First-principles data

We ran PET-OMAD-S (machine-learned potential) on tetragonal C$_3$NNb$_2$Ti$_2$ (space group I4/mmm) and found that its compression modulus is 267 GPa.
When monoclinic AlGa$_3$In$_2$N$_8$Sc$_2$ (space group C2/m) is calculated with PET-MAD-S 1.6 (machine-learned potential), the compression modulus is 226 GPa.
We ran MACE-MPA-0 (machine-learned potential) on monoclinic CoFeNi (space group P2/m) and found that its compression modulus is 173 GPa. Experimentally, CoFeNi (alloy, Fm-3m) has a bulk modulus of 177 GPa (from single-crystal sound velocities).
When cubic CsO$_6$RbSb$_2$ (space group Fm-3m) is calculated with GGA-PBEsol, the compression modulus is 128 GPa.